## cryolite-type Na<sub>3</sub>CrF<sub>6</sub>
r2SCAN+U results
remark: the magnetic order is undecided
maximum atomic magnetic moment μ<sub>max</sub>: 2.41 μ_B
saturation magnetic polarisation J<sub>s</sub>: 0.29 T
lowest energy among non-FM spin configurations, referenced to FM: 0.0 meV per magnetic atom

## Ta7Fe6 (R-3m)
r²SCAN results
maximum atomic magnetic moment μ<sub>max</sub>: 2.29 μ_B
saturation magnetic polarisation J<sub>s</sub>: 0.00 T
magnitude of the spin polarisation P at the Fermi energy: 0.00 %
lowest energy among non-FM spin configurations, referenced to FM: -43 meV per magnetic atom

## NiMnIn<sub>2</sub>O<sub>6</sub> (P2<sub>1</sub>/c)
r2SCAN+rVV10 results
remark: the magnetic order is undecided
maximum atomic magnetic moment μ<sub>max</sub>: 2.54 μ_B
saturation magnetic polarisation J<sub>s</sub>: 0.00 T
lowest energy among non-FM spin configurations, referenced to FM: 0.0 meV per magnetic atom
lab value: ordered moment = 3 μB (for Mn, 1.5 K, neutron powder diffraction)

## CoSbTe (P2/m)
r2SCAN+rVV10 results
maximum atomic magnetic moment μ<sub>max</sub>: 0.54 μ_B
saturation magnetic polarisation J<sub>s</sub>: 0.04 T
magnitude of the spin polarisation P at the Fermi energy: 48 %
lowest energy among non-FM spin configurations, referenced to FM: 11 meV per magnetic atom

## ZrFe<sub>3</sub> (P6<sub>3</sub>/mmc)
r²SCAN results
maximum atomic magnetic moment μ<sub>max</sub>: 2.68 μ_B
saturation magnetic polarisation J<sub>s</sub>: 1.23 T
magnitude of the spin polarisation P at the Fermi energy: 3 %
lowest energy among non-FM spin configurations, referenced to FM: 195 meV per magnetic atom

## Mg4VO5 (C2/m)
r²SCAN results
maximum atomic magnetic moment μ<sub>max</sub>: 2.15 μ_B
saturation magnetic polarisation J<sub>s</sub>: 0.00 T
lowest energy among non-FM spin configurations, referenced to FM: -182 meV per magnetic atom

## Gd<sub>2</sub>Fe<sub>12</sub>P<sub>7</sub> (Pm)
r²SCAN results
remark: the magnetic order is undecided
maximum atomic magnetic moment μ<sub>max</sub>: 7.04 μ_B
saturation magnetic polarisation J<sub>s</sub>: 0.40 T
magnitude of the spin polarisation P at the Fermi energy: 18 %
lowest energy among non-FM spin configurations, referenced to FM: -38 meV per magnetic atom

## CuMgP2O7 (P21/c)
r2SCAN+U results
maximum atomic magnetic moment μ<sub>max</sub>: 0.76 μ_B
saturation magnetic polarisation J<sub>s</sub>: 0.00 T
lowest energy among non-FM spin configurations, referenced to FM: -4 meV per magnetic atom

## spinel HgCr<sub>2</sub>O<sub>4</sub>
r²SCAN results
remark: the magnetic order is undecided
maximum atomic magnetic moment μ<sub>max</sub>: 2.47 μ_B
saturation magnetic polarisation J<sub>s</sub>: 0.85 T
lowest energy among non-FM spin configurations, referenced to FM: 1 meV per magnetic atom
lab value: ordered moment = 1.74 μB (for Cr, assuming a single magnetic phase, at a low temperature, by neutron diffraction, on a polycrystal)

## Ni4FeS4 (P4mm)
r²SCAN results
maximum atomic magnetic moment μ<sub>max</sub>: 3.02 μ_B
saturation magnetic polarisation J<sub>s</sub>: 0.00 T
magnitude of the spin polarisation P at the Fermi energy: 0.00 %
lowest energy among non-FM spin configurations, referenced to FM: -11 meV per magnetic atom

## AgNb<sub>2</sub>Se<sub>4</sub> (Pmc2<sub>1</sub>)
r2SCAN+rVV10 results
maximum atomic magnetic moment μ<sub>max</sub>: 0.34 μ_B
saturation magnetic polarisation J<sub>s</sub>: 0.00 T
lowest energy among non-FM spin configurations, referenced to FM: -26 meV per magnetic atom

## Mn<sub>3</sub>GaC (Pm-3m)
r²SCAN results
maximum atomic magnetic moment μ<sub>max</sub>: 3.07 μ_B
saturation magnetic polarisation J<sub>s</sub>: 0.00 T
magnitude of the spin polarisation P at the Fermi energy: 0.00 %
lowest energy among non-FM spin configurations, referenced to FM: -16 meV per magnetic atom
lab value: ordered moment = 1.54 μB (powder, for Mn, 150 K, neutron diffraction), saturation moment per atom = 0.852 μB (cubic perovskite, ferromagnetic cubic phase)

## Mn<sub>12</sub>Ge<sub>5</sub> (I4/m)
r²SCAN results
maximum atomic magnetic moment μ<sub>max</sub>: 3.85 μ_B
saturation magnetic polarisation J<sub>s</sub>: 0.65 T
magnitude of the spin polarisation P at the Fermi energy: 62 %
lowest energy among non-FM spin configurations, referenced to FM: -79 meV per magnetic atom

## Li<sub>4</sub>Co<sub>3</sub>Fe(PO<sub>4</sub>)<sub>4</sub> (Pm)
r2SCAN+U results
maximum atomic magnetic moment μ<sub>max</sub>: 3.45 μ_B
saturation magnetic polarisation J<sub>s</sub>: 0.04 T
lowest energy among non-FM spin configurations, referenced to FM: -9 meV per magnetic atom

## Fe<sub>7</sub>Al<sub>12</sub> (P-1)
r²SCAN results
maximum atomic magnetic moment μ<sub>max</sub>: 2.40 μ_B
saturation magnetic polarisation J<sub>s</sub>: 0.00 T
magnitude of the spin polarisation P at the Fermi energy: 0.00 %
lowest energy among non-FM spin configurations, referenced to FM: -7 meV per magnetic atom

## CrGeO<sub>4</sub> (I4<sub>1</sub>md)
r2SCAN+U results
maximum atomic magnetic moment μ<sub>max</sub>: 1.84 μ_B
saturation magnetic polarisation J<sub>s</sub>: 0.41 T
magnitude of the spin polarisation P at the Fermi energy: 100 %
lowest energy among non-FM spin configurations, referenced to FM: 30 meV per magnetic atom